{"compound": "InGa₅As₆", "space_group": "R3", "system": "in the unit cell of InGa₅P₆", "method": "PBEsol", "electron band mass [m0]": 0.11}
{"compound": "M'-yttrium tantalate", "space_group": "P2/c", "system": "-1.5% biaxial strain parallel to (100)", "method": "MACE-MPA-0 (machine-learned potential)", "volume [Å^3/atom]": 12.5, "expt.": "unstrained YTaO4 (P2/c): volume = 12.22 Å³/atom (diffraction)"}